DFT results

Q: What does PBEsol give for Zn$_{5}$S$_{3}$Se$_{2}$ [R3m, #160]?
A: The calculated smallest direct gap is 1.159 eV.

Q: What does GW (G0W0 from PBE) give for rhombohedral BaTiO3 [R3m]?
A: The calculated smallest direct gap is 4.229 eV.
In experiments on BaTiO3 (tetragonal, P4mm), the smallest direct gap is 3.05 eV (single crystal, 298 K, from k^2 extrapolation, optical absorption edge).

Task: estimate the PBEsol result for K2TaBiO6 [Fm-3m].
Answer: calculated smallest direct gap 0.693 eV

Task: estimate the HSE03 result for Ag$_{2}$BiO$_{3}$ [Pc, #7] (sheared by +3.38% between the [100] and [010] axes).
Answer: calculated smallest direct gap 1.450 eV
When Ag2BiO3 (Pnn2) is measured, the optical gap is 1.25 eV (roughly, at an unstated temperature, by spectroscopic ellipsometry, on a polycrystal).

Q: What does BLYP give for Mg$_{3}$CdO$_{4}$ [Pm-3m, #221] (under biaxial strain of -1% in the (001) plane)?
A: The calculated smallest direct gap is 2.740 eV.

Task: estimate the PBEsol result for MgGeN2 [P3m1] (+2.25% shear strain between [1-100] and [0001]).
Answer: calculated smallest direct gap 0.184 eV
Experiment gives MgGeN2 (Pna21) a band gap of 4.28 eV (film, optical transmittance).

Q: What does HSE06 give for GaScBN$_{3}$ [P3m1, #156]?
A: The calculated smallest direct gap is 3.477 eV.

Q: What does PBEsol give for Al$_{3}$PAsSb [P3m1, #156] (ε_[11-20] = +2%, uniaxial)?
A: The calculated smallest direct gap is 0.391 eV.

Q: What does LDA give for SiO$_{2}$ [Fddd, #70]?
A: The calculated smallest direct gap is 5.480 eV.
In the lab, SiO2 (P42/mnm) shows an optical gap of 8.75 eV (single crystal, 290 K, optical absorption threshold).

Task: estimate the PBE0 result for zinc-blende SnC [F-43m] (remark: doubtful: the pseudopotential, basis or grid may have caused an error).
Answer: calculated smallest direct gap 3.271 eV

Q: What does r2SCAN give for a 2D form of TiS$_{2}$ (in the SnS$_{2}$ lattice)?
A: The calculated smallest direct gap is 0.890 eV.

Task: estimate the PBEsol result for LaYAl$_{2}$O$_{6}$ [R32, #155].
Answer: calculated smallest direct gap 4.594 eV

Task: estimate the HSE06 result for YSc$_{2}$In$_{2}$N$_{5}$ [Imm2, #44] (under biaxial strain of +0.8% in the (001) plane).
Answer: calculated smallest direct gap 2.509 eV

Task: estimate the PBE0 result for rocksalt CaS [Fm-3m, #225].
Answer: calculated smallest direct gap 5.506 eV
Experimentally, it has a smallest direct gap of 5.34 eV (NaCl type, single crystal, 2 K, direct gap at X point).

Q: What does MS2 give for wurtzite AlSb [P6$_{3}$mc, #186]?
A: The calculated smallest direct gap is 1.548 eV.
Experimentally, AlSb (F-43m) has a smallest direct gap of 2.22 eV (single crystal, 300 K, p-type, electroreflectance).

Q: What does HSE06 give for PbGeO$_{3}$ [Cmcm, #63]?
A: The calculated smallest direct gap is 2.983 eV.

Task: estimate the HSEsol result for double perovskite Ba$_{2}$ScNbO$_{6}$ [Fm-3m, #225].
Answer: calculated smallest direct gap 4.216 eV

Task: estimate the mBJ result for Cd$_{4}$SeTe$_{3}$ [R3m, #160].
Answer: calculated smallest direct gap 1.500 eV

Task: estimate the HSE06@PBE result for Li$_{2}$TaNbO$_{6}$ [Amm2, #38] (under biaxial strain of +3% in the (100) plane).
Answer: calculated smallest direct gap 5.475 eV

Q: What does LDA give for SnO [Pmn2$_{1}$, #31] (sheared by +0.75% between the [001] and [100] axes)?
A: The calculated smallest direct gap is 1.864 eV.
When unstrained SnO (P4/nmm) is measured, the smallest direct gap is 2.27 eV.

Task: estimate the r²SCAN+D3(BJ) result for In$_{8}$Te$_{3}$Se$_{3}$S$_{2}$ [Pm, #6] (under biaxial strain of +2% in the (001) plane).
Answer: calculated smallest direct gap 0.361 eV

Q: What does HSE06 give for Cd$_{3}$PbS$_{3}$Se [P3m1, #156]?
A: The calculated smallest direct gap is 2.011 eV.

Q: What does HSEsol give for Si$_{6}$Ge$_{5}$C [Cm, #8] (sheared by +3.6% between the [001] and [010] axes)?
A: The calculated smallest direct gap is 0.951 eV.

Task: estimate the HSE06@PBE result for K$_{2}$ClBr [R-3m, #166].
Answer: calculated smallest direct gap 5.777 eV

Task: estimate the PBE result for B$_{2}$AlN$_{3}$ [R3, #146].
Answer: calculated smallest direct gap 5.207 eV

Task: estimate the HSE06@PBE result for MgZnSSe [R3m] (on the lattice of CdZnSSe).
Answer: calculated smallest direct gap 2.785 eV

Q: What does GLLB-SC give for Ge$_{3}$SiO$_{8}$ [P2, #3]?
A: The calculated smallest direct gap is 4.803 eV.

Q: What does HSE06@PBE give for HfZr$_{2}$SnO$_{8}$ [Amm2, #38]?
A: The calculated smallest direct gap is 4.650 eV.

Task: estimate the HSE06@PBE result for K4SnO4 [P-1] (-1.5% biaxial strain in the (001) plane, other dimensions held).
Answer: calculated smallest direct gap 4.242 eV

Task: estimate the PBEsol result for LiNbO$_{3}$ [P4/mbm, #127].
Answer: calculated smallest direct gap 2.048 eV
As measured, LiNbO3 (R3c) has a smallest direct gap of 3.9 eV (single crystal, 298 K, direct transition).

Q: What does GW (G0W0 from PBE) give for In$_{3}$AlGa$_{2}$P$_{6}$ [P31m, #157] (under biaxial strain of +2% in the (0001) plane)?
A: The calculated smallest direct gap is 1.516 eV.

Q: What does LDA give for Mo$_{4}$SSe$_{7}$ [P3m1, #156] (-3.6% (0001) biaxial strain, out-of-plane dimension fixed)?
A: The calculated smallest direct gap is 1.223 eV.